First-principles data

Compound; Space group; lab value; Method; Remark; Result
Sr2ZnMoO6; P2_1/c, No. 14; Sr2ZnMoO6 (I4/m): band gap = 2.7 eV (powder, diffuse reflectance); DD-r²SCANH with spin-orbit coupling; -; calculated energy gap 4.25 eV
Cd2GeSiAs4; I-4; -; HSE06; -; calculated energy gap 0.93 eV
PbNiF6(01-15); R-3, No. 148; -; r²SCAN+U; -; surface formation energy 0.56 J m-2
HoMn6Sn6; P6/mmm, No. 191; ordered moment = 8.43 μB (for Ho, quoted experimental value), saturation moment per atom = 0.2508 μB (10 K, magnetization); r2SCAN; "4f moments left out; the magnetic order is undecided"; "maximum local magnetic moment 3.64 Bohr magnetons; μ_0M_s 0.00 T; absolute spin polarisation at the Fermi level 0.00 %; energy advantage of parallel spin alignment over the best alternative arrangement -3 meV per magnetic atom"
caesium superoxide; C2/m, No. 12; -; r2SCAN; -; compression modulus 20 GPa
Sc2In4O9; P-3c1, No. 165; -; r2SCAN; -; E_f -2.48 eV atom⁻¹
In5P3S3; Cm; -; r²SCAN+rVV10; -; "volumetric mass density 4.44 g cm⁻³; decomposition energy (negative if stable) 44 meV per atom; cohesive energy (E_coh) 3.51 eV atom⁻¹"
Mn13Ge2(001); P-1, No. 2; -; r2SCAN; -; E_vac − E_F 3.92 eV
In2TeS2; R3m, No. 160; -; r²SCAN+rVV10; -; E_f -0.59 eV atom⁻¹
Al2SnO4; Ama2, No. 40; -; HSE06; -; "calculated direct band gap 4.68 eV; bandgap calculated with spin–orbit coupling (SOC) 4.66 eV"
double perovskite strontium copper tellurate; -; -; r²SCAN+U; -; "shear modulus of elasticity 55 GPa; Young's modulus E 146 GPa"
argyrodite Li6O(PO4)Br; -; -; diffusion Monte Carlo on cohesion (with LDA's fixed nodes, against r²SCAN); -; diffusion Monte Carlo correction to the cohesive energy 0.04 eV atom⁻¹
zinc-blende magnesium selenide(110); -; -; r2SCAN; -; surface formation energy 0.54 J m-2
MnGa2(212); P-1, No. 2; -; r2SCAN; -; surface formation energy 1.00 J m-2
Ba2YTaO6; I4/m; -; r2SCAN; -; "volumetric mass density 7.05 g cm⁻³; decomposition energy (negative if stable) -85 meV per atom; cohesive energy (E_coh) 6.80 eV atom⁻¹"
YIr2P; I4_1/amd, No. 141; -; r2SCAN; -; volume per atom 17.2 Å^3/atom
K2NiH5; P4/mmm; -; r2SCAN; the crystal is unstable; reaction energy for H2 evolution 0.65 eV per molecule
Ca3Bi2O; Cmcm, No. 63; -; HSE06; -; calculated energy gap 0.00 eV
RbK2Ag3P2; R-3m, No. 166; -; AFQMC on cohesion (with the RPA's size correction); -; "E_coh (AFQMC) 2.615 eV atom⁻¹; proportion of the cohesion energy arising from correlation effects 60 %"
Pr12Ni6Tl; Im-3, No. 204; -; r2SCAN; -; "volumetric mass density 7.19 g cm⁻³; decomposition energy (negative if stable) -11 meV per atom; DOS at E_F 0.86 per eV per atom"
V8MoTc2(310); C2/m, No. 12; -; r2SCAN; -; E_vac − E_F 4.11 eV
HoGaO3; Pnma, No. 62; -; HSE06, without spin-orbit coupling; 4f levels left out; calculated cell absorber E_g 5.81 eV
CuAsS; Pbcn, No. 60; -; r2SCAN; -; net magnetic moment μ 0.00 μB per atom
TlTeSe2; P-1, No. 2; -; HSE06; -; calculated energy gap 0.00 eV
Sc4Fe4Ge7; I4/mmm, No. 139; -; PBEsol+DMFT at 600 K with a fixed double counting; -; "share of the density of states projected onto magnetic ions at the poorer gap edge in dynamical mean-field theory (0 if there is no gap or a wide band sets it) 0.00 %; average long-lived magnetic moment of the Fe atoms from DMFT 0.92 Bohr magnetons"
Fe6Co(02-21); R-3m, No. 166; -; r2SCAN; -; surface formation energy 2.72 J m-2
spinel cadmium aluminum oxide; -; -; derived from AFQMC on cohesion (with the RPA's size correction); -; electron correlation contribution to the cohesive energy 1.85 eV atom⁻¹
CsMgH3(10-11); R-3m, No. 166; -; r2SCAN; -; ionization potential 3.70 eV
double perovskite barium magnesium tungstate; -; bulk modulus = 137 GPa (powder, high-pressure equation of state); r2SCAN; -; compression modulus 135 GPa
GdCrB4; Pbam, No. 55; -; r²SCAN+rVV10; -; E_f -0.68 eV atom⁻¹
AuSc3O6; P-1, No. 2; -; r2SCAN; -; net magnetic moment μ 0.00 μB per atom
ordered AgAlTe1.5S0.5(001); C2, No. 5; -; r²SCAN+rVV10; -; surface formation energy 0.48 J m-2